DFT results

SevenNet-0 (machine-learned potential) run on tetragonal LaBi2O4I (P4/mmm, no. 123) finished: volume per atom = 20.1 Å3/atom [experiment: volume = 19.32 Å³/atom (diffraction)]
PET-OMAD-S (machine-learned potential) run on cotunnite (PbCl2) (Pnma, no. 62), at 2 gigapascals finished: volume per atom = 24.1 Å3/atom [experiment: PbCl2 (Pnma) at ambient pressure: volume = 25.91 Å³/atom (diffraction)]